Computed values

According to PBE, URu2Sb (space group P63/mmc) has an enthalpy of formation of -0.2 eV atom⁻¹.
At the r2SCAN+rVV10 level, Li2GeTeO6 (space group R3) shows a bulk modulus B of 99 GPa.
According to r2SCAN+rVV10, ZnBeS2 (space group R3m) has a crystal density of 3.41 g/cc and a crystal binding energy relative to isolated atoms of 3.98 eV atom⁻¹.
According to PBE, CoNi2Be5 (space group P4/mmm) (remark: metallic, and in good metals electrons carry most of the heat) has a Debye velocity vD of 5.03 km s⁻¹, a longitudinal sound velocity along the fastest direction of 8.40 km s⁻¹, a slowest speed of sound in any crystal direction of 3.33 km s⁻¹, a Zac (polycrystalline) of 41.4 MRayl and an amorphous limit of the lattice thermal conductivity at 300 K from the Cahill model of 1.62 W m-1 K-1.
According to r2SCAN+U, CoPd3Cl8 (space group R-3m) has a crystal density of 3.99 g/cc and an energy relative to competing phases of 60 meV atom⁻¹.
According to r2SCAN+U, FeSiO3 (space group C2/c) has a volume of 11 Å3/atom. In the lab, FeSiO3 (Pbca) shows a volume of 10.94 Å³/atom (297 K, diffraction).
At the r2SCAN level, quartz (SiO2) (space group P3221) shows a shear elastic modulus of 44 GPa and a Young's modulus of 96 GPa. As measured, it has a shear modulus of 44.3 GPa (295 K, Voigt-Reuss-Hill average of measured elastic constants) and a Young's modulus of 75.8 GPa (quartz, single crystal, whisker, 2-10 micron).
According to r2SCAN, Ba5GeO3 (space group Cmcm) has a shear elastic modulus of 20 GPa and a Young's modulus of 52 GPa.